Calculated properties

We ran MACE-MPA-0 (machine-learned potential) on HfSnO4 (space group I41/a) and found that its atomic volume is 11.6 Å³ per atom.

We ran PBE on PtAu3Bi2Sn2 intermetallic (space group No. 156) (at 1 GPa) and found that its atomic volume is 24.3 Å³ per atom.

When nickel orthosilicate (space group No. 227) (+1.2% biaxial strain in the (111) plane) is calculated with PBEsol, the atomic volume is 9.3 Å³ per atom. Experiment gives unstrained Ni2SiO4 (Fd-3m) a volume of 9.30 Å³/atom (296 K, diffraction).

We ran PET-OMAD-S (machine-learned potential) on monoclinic zirconia and found that its atomic volume is 11.6 Å³ per atom. As measured, it has a volume of 11.73 Å³/atom (298 K, diffraction).

We ran CHGNet 0.3.0 (machine-learned potential) on titanium dioxide (space group No. 227) and found that its atomic volume is 24.7 Å³ per atom. When TiO2 (P42/mnm) is measured, the volume is 10.39 Å³/atom (diffraction).

We ran SevenNet-l3i5 (machine-learned potential) on Cu2NiPb intermetallic (space group No. 225) and found that its atomic volume is 15.0 Å³ per atom.

When ordered Ta0.75Nb0.25NO (space group No. 8) (+2% biaxial strain in the (001) plane) is calculated with r²SCAN, the atomic volume is 13.9 Å³ per atom.

We ran CHGNet 0.3.0 (machine-learned potential) on CuAlCl4 (space group Cmmm) (at 6 GPa) and found that its atomic volume is 18.9 Å³ per atom. As measured, CuAlCl4 (Pna21) at ambient pressure has a volume of 25.06 Å³/atom (293 K, diffraction).

When ordered Ga0.875Al0.125P (space group No. 115) is calculated with PBEsol, the atomic volume is 20.2 Å³ per atom.

We ran PBE on Mg7Ni8Al3 intermetallic (space group No. 12) and found that its atomic volume is 14.5 Å³ per atom.

When TiSi3O8 (space group No. 115) (Pmm2 order) is calculated with MACE-MPA-0 (machine-learned potential), the atomic volume is 19.0 Å³ per atom.

We ran PBE+D3(BJ) on AlB5N6 (space group No. 187) and found that its atomic volume is 10.2 Å³ per atom.

When Mo2SSe3 (space group P-6m2) (-0.5% biaxial strain in the (0001) plane) is calculated with MACE-MPA-0+D3(BJ) (machine-learned potential), the atomic volume is 19.4 Å³ per atom.

We ran vdW-DF-cx on the molybdenum tantalum selenide MoTaSe4 (space group No. 187) and found that its atomic volume is 21.1 Å³ per atom.

We ran PBEsol on hcp copper and found that its atomic volume is 11.5 Å³ per atom. Experiment gives Cu (Fm-3m) a volume of 11.83 Å³/atom (diffraction).

We ran PW91 on W5Nb intermetallic (space group No. 65) and found that its atomic volume is 16.5 Å³ per atom.